DFT results

[DFT-PBEsol] hexagonal perovskite RbNiCl₃, (0001) plane strained biaxially by -2%: lattice constant a = 6.738 Å, lattice constant c = 5.851 Å, density = 3.617 g/cm³, mean distance to the nearest neighbour = 2.564 Å, shortest distance from Ni to its first shell of neighbours = 2.362 Å, longest distance from Ni to its first shell of neighbours = 2.362 Å [measured: unstrained RbNiCl3 (P63/mmc): a = 6.93, c = 5.89 Å (20 K, indexing of a neutron Laue pattern)]
[rSCAN] Hf₂Ta₂NbC₅ (#166), (0001) plane strained biaxially by -2%: density of states within about 0.2 eV of the Fermi level = 0.249 states/eV per atom
[DFT-PBEsol] BaSr₂Pb₃O₉ (#123) (remark: doubtful): density of states within about 0.4 eV of the Fermi level = 0.094 states/eV per atom
[DFT (LDA)] TaNbSe₅ (#107): density of states within about 0.2 eV of the Fermi level = 0.528 states/eV per atom
[WC] SnHfSi₂O₈ (#8) (remark: doubtful: it includes the strain energy of another functional's geometry): formation energy = -2.5 eV/atom
[DFT-PBEsol] Ru₂GeSi (#4), (001) plane strained biaxially by +1.5% (remark: doubtful: the gap is so narrow that the bands may be crossed or inverted): computed smallest direct gap = 0.236 eV [measured: unstrained RuSi0.5Ge0.5 (alloy, P213): band gap = 0.2 eV (electrical transport)]
[PET-OMat-S (machine-learned potential)] Li₄Sr (#194), uniaxial strain ∥ [0001]: -1.2%: volume = 27 Å³/atom
[DFT-r2SCAN] HfTiSe₄, ultrathin sheet: ionization potential = 5.4 eV
[optB88-vdW] MgZnO₂ (#115), (001) plane strained biaxially by +0.75%: energy relative to the unstrained cell = 0.573 meV/atom, mean in-plane stress, positive in tension = 0.724 GPa
[HSE06+D3(BJ)] Mg₄As₂O₉ (#165), (0001) plane strained biaxially by -2.4%: computed smallest direct gap = 5.194 eV
[DFT-PBE] Hf4ZrN5 (Immm): lattice constant a = 3.219 Å, lattice constant b = 4.554 Å, lattice constant c = 16.13 Å, density = 12.29 g/cm³, mean distance to the nearest neighbour = 2.266 Å
[DFT-PBE] corundum-type Ti₂O₃ (#167): volume = 11 Å³/atom [measured: volume = 10.53 Å³/atom (diffraction)]